Simulation summary

## half-Heusler SnNiTi [F-43m]
r2SCAN results
volume: 17.2 Å3/atom
experiment: volume 17.47 Å³/atom (diffraction)

## tetragonal RhSi4O10 [P4/ncc]
r2SCAN+D3(BJ) results
volume: 13.5 Å3/atom

## TaNi5 [P4/mmm]
PBEsol results
volume: 11.7 Å3/atom

## tetragonal Mg4S2SeTe [I-42m]
PET-MAD-S 1.6 (machine-learned potential) results
volume: 26.1 Å3/atom

## orthorhombic Al3Sb2As [Cmcm], +2.4% strain applied along the [001] axis
PBEsol results
volume: 21.6 Å3/atom

## InGa2 [I4/mmm]
HSE06 results
remark: doubtful: the k-mesh, or the interpolation on it, may be too coarse
volume: 21.4 Å3/atom

## C4H21NO6 [P21/m], at 0.5 GPa
r2SCAN+D4 results
volume: 7.4 Å3/atom
experiment: C4H21NO6 (P21/m) at ambient pressure: volume 8.33 Å³/atom (150 K, diffraction)

## orthorhombic Al2Zn3Y [Cmmm]
PBEsol results
volume: 17.2 Å3/atom